DFT results

rVV10 predicts that SbSeCl (No. 12) (remark: without LO-TO splitting) has a highest zone-center phonon of 208 cm⁻¹.

r2SCAN meta-GGA gives ordered LiMg$_{0.5}$Zn$_{0.5}$H$_3$ (No. 146) (at 3 GPa) a lattice constant a of 4.758 Å, a lattice constant c of 12.77 Å, a density of 2.181 g/cm³, a mean distance to the nearest neighbour of 1.819 Å, a shortest distance from Li to its first shell of neighbours of 1.851 Å and a longest distance from Li to its first shell of neighbours of 2.017 Å.

MACE-MPA-0 (machine-learned potential) gives ordered Sc$_4$ZrZn$_{0.5}$Hg$_{0.5}$ (No. 139) a bulk modulus of 52 GPa.

MACE-MPA-0 (machine-learned potential) predicts that Sc$_2$S (No. 164) has a volume of 21 Å³ per atom.

PET-OMat-S+D3(BJ) (machine-learned potential) predicts that BiSeBr (bismuth selenobromide) (No. 160) has a mean lattice thermal conductivity at 300 K of 2.667 W/(m K), a lattice thermal conductivity across the c axis at 300 K of 3.578 W/(m K), a lattice thermal conductivity along the c axis at 300 K of 0.847 W/(m K) and a mean lattice thermal conductivity at 300 K with a single isotope of each element of 2.686 W/(m K).

B1WC predicts that Ca5Se4Te (I4/m) has a calculated band gap of 2.8 eV.

WC gives Tl$_2$SiCl$_6$ (No. 225) a lowest optical phonon at the zone centre (negative if imaginary) of 34.82 cm⁻¹.

r2SCAN meta-GGA predicts that IrFe$_3$Rb$_2$As$_4$ (No. 21) (remark: doubtful) has a magnetic moment of 0.3 μB per atom.

rev-vdW-DF2 predicts that CuRh$_2$Ba (No. 166) has a density of states within about 0.2 eV of the Fermi level of 1.045 states/eV per atom and a mean Fermi velocity of 1.784 10⁵ m/s.

DFT-LDA predicts that CdNaP (No. 187) has a density of states within about 0.2 eV of the Fermi level of 0.046 states/eV per atom.

SCAN+rVV10 predicts that ordered WS$_{0.75}$Se$_{1.25}$ (No. 156) has a volume of 20 Å³ per atom.

MACE-MPA-0 (machine-learned potential) predicts that SnPb$_3$O (No. 221) (same cell size and shape as Ca$_3$SnO) (remark: without LO-TO splitting) has a highest zone-center phonon of 240 cm⁻¹.

r2SCAN meta-GGA gives ordered Ir$_3$Si$_{0.5}$Ge$_{0.5}$ (No. 121) (ε_[001] = +1.5%, uniaxial) a lowest optical phonon at the zone centre (negative if imaginary) of 58.87 cm⁻¹.

DFT (PBEsol) predicts that CaRbCsF$_4$ (No. 107) (remark: doubtful) has a hole mass (harmonic mean over directions) of 2.982 m_e.

DSH gives AuHSe (Aem2) a calculated band gap of 2.5 eV.

DD-RSH-CAM gives SrHfO3 (R3c) (on the lattice of SrTiO3) a calculated smallest direct gap of 7.598 eV. In experiments on SrHfO3 (Pnma), the band gap is 6.1 eV (film, spectroscopic ellipsometry).

PET-OMat-S (machine-learned potential) gives AuCs$_2$Cl (No. 225) a shear modulus (Hill average) of 6.05 GPa, a Young's modulus (Hill average) of 15.47 GPa, an elastic constant C11 of 25.96 GPa, an elastic constant C12 of 4.52 GPa, an elastic constant C44 of 4.04 GPa and a Poisson's ratio (Hill average) of 0.279.

DFT (PBEsol) predicts that Bi$_2$O$_2$Se (bismuth oxyselenide) (No. 139) (sheared by +4.5% between the [001] and [110] axes) has a lowest optical phonon at the zone centre (negative if imaginary) of 50.21 cm⁻¹.

MS1 gives half-Heusler PtMgSb a formation energy of -0.8 eV per atom.

HSE06 hybrid DFT gives Pb2AlNbO6 (Pmm2) a volume of 12 Å³ per atom.

rVV10 predicts that PbBrI (No. 11) (under biaxial strain of +1% in the (100) plane) (remark: without LO-TO splitting) has a highest zone-center phonon of 117 cm⁻¹.

HSE12s+SOC predicts that Ag$_2$BaSi$_2$ (No. 139) has a density of states within about 0.2 eV of the Fermi level of 0.327 states/eV per atom.

r2SCAN meta-GGA gives GaCu$_2$AsSe$_4$ (No. 121) a lowest optical phonon at the zone centre (negative if imaginary) of 46.69 cm⁻¹.

TPSS predicts that TiNbAlC (P63mc) (remark: doubtful: it includes the strain energy of another functional's geometry) has an energy relative to the P-6m2 structure of 1.68 meV/atom.